Calculations on KLiMg<sub>2</sub>Bi<sub>2</sub> (P-3m1) with r2SCAN yield a volume per atom of 29.5 Å³ per atom.
Calculations on LiOH·2H<sub>2</sub>O (P1) with r2SCAN+rVV10 yield a volume per atom of 7.0 Å³ per atom.
Calculations on Sr<sub>2</sub>NiFeO<sub>6</sub> (Fm-3m) with r2SCAN+U yield a volume per atom of 11.2 Å³ per atom.
Calculations on Li<sub>2</sub>CoO<sub>3</sub> (C2/m) with r2SCAN+U+rVV10 yield a volume per atom of 7.9 Å³ per atom.
Calculations on KOCN (R3m) with r2SCAN yield a volume per atom of 19.8 Å³ per atom.
With r2SCAN, we obtain for Zr<sub>2</sub>Ta<sub>2</sub>Os<sub>7</sub>Ga<sub>3</sub> (R-3m) a volume per atom of 15.5 Å³ per atom.
Calculations on Ga<sub>3</sub>RhO<sub>6</sub> (R3) with r2SCAN+rVV10 yield a volume per atom of 9.8 Å³ per atom.
With r2SCAN+rVV10, we obtain for Li2MgSnS4 (Pmn21) a volume per atom of 21.9 Å³ per atom.
Calculations on TlBi2O4I (P4/mmm) with vdW-DF-cx yield a volume per atom of 18.3 Å³ per atom.
Calculations on SrMgGe (Pnma) with HSE06 yield a volume per atom of 25.9 Å³ per atom.
With r2SCAN+D4, we obtain for S<sub>2</sub>Br (Pban) a volume per atom of 34.0 Å³ per atom.
Measurements on BaCaFe4O8 (P-31m) find a volume of 13.93 Å³/atom (diffraction). With r2SCAN+U, we obtain for BaCaFe<sub>4</sub>O<sub>8</sub> (P-31m) a volume per atom of 14.0 Å³ per atom.